formula & space group & case & method & theoretical band gap E$_{g}$ [eV] & experimental value \\
\hline
rhombohedral In$_{6}$AlP$_{3}$Sb$_{4}$ & R3m, no. 160 & P = 0.5 GPa & HSE03 & 0.00 & - \\
VWO5 & I4mm & at 3 GPa & PBEsol & 0.00 & - \\
tetragonal lead titanate & P4mm, no. 99 & - & GW (G0W0@PBE) & 3.79 & - \\
orthorhombic W$_{2}$MoO$_{9}$ & Cmmm, no. 65 & -3% (100) biaxial strain & PBE & 0.36 & - \\
Nb3NiZn & I4mm & +1.6% uniaxial strain along [100], other dimensions held & PBE & 0.00 & - \\
zinc blende ZnS & F$\bar{4}$3m, no. 216 & +1.5% shear, axes [110] and [001] & HSE06@PBE & 3.35 & unstrained ZnS (zincblende, F-43m): band gap = 3.8 eV (direct) \\
double perovskite barium magnesium tungstate & Fm$\bar{3}$m, no. 225 & - & PBE0@PBE & 5.28 & - \\
cubic perovskite PbSnO3 & Pm-3m & - & HSE06 & 3.16 & PbSnO3 (Fd-3m): band gap = 2.8 eV (powder, UV-vis diffuse reflectance) \\
antiperovskite Sc$_{3}$InB & Pm$\bar{3}$m, no. 221 & - & r2SCAN & 0.00 & - \\
trigonal Tl$_{2}$LiInCl$_{6}$ & P$\bar{3}$m1, no. 164 & - & PBE0 & 5.65 & - \\
monoclinic Sn$_{2}$SO$_{5}$ & C2/m, no. 12 & - & PBEsol & 2.45 & - \\
AsSbSe2Te & - & sheet & HSE03 & 0.78 & - \\
orthorhombic barium orthoplumbate & Pbam, no. 55 & in the Sr$_{2}$PbO$_{4}$ lattice & HSE06@PBE & 2.75 & unstrained Ba2PbO4 (I4/mmm): band gap = 1.45 eV (powder, diffuse reflectance) \\
rhombohedral cadmium cyanamide & R$\bar{3}$m, no. 166 & - & HSE06@PBE & 3.54 & - \\
HAlO2 & Cmc21 & +0.8% biaxial strain in the (010) plane & LDA & 5.25 & - \\
Ba2ZrPbO6 & Fm-3m & - & HSE06@PBE & 3.62 & - \\
rhombohedral ordered Sn$_{0.25}$Si$_{0.75}$ & R3m, no. 160 & - & HSE06@PBE & 0.69 & - \\
orthorhombic W$_{3}$GeO$_{8}$ & Pmmm, no. 47 & - & PBEsol & 0.00 & - \\
monoclinic Zn$_{2}$SnGeN$_{4}$ & Pc, no. 7 & P = 2.5 GPa & HSE06@PBE & 2.06 & - \\
monoclinic InGa$_{2}$AlO$_{6}$ & Cm, no. 8 & +0.5% (100) biaxial strain & PBE & 2.08 & - \\
orthorhombic ScGeSbSe$_{4}$ & Cmme, no. 67 & - & HSE06 & 0.17 & - \\
trigonal Mg$_{2}$CdZnO$_{4}$ & P3m1, no. 156 & P3m1 configuration, 30% heteroatomic pairs & SCAN & 1.08 & - \\
Ca2LaRuO6 & R-3 & on the lattice of Ba2LaRuO6 & HSE06@PBE & 2.44 & - \\
monoclinic In$_{2}$Ga$_{2}$N$_{3}$As & Pm, no. 6 & +1.5% strain along [100], no Poisson relaxation & RPBE & 0.00 & - \\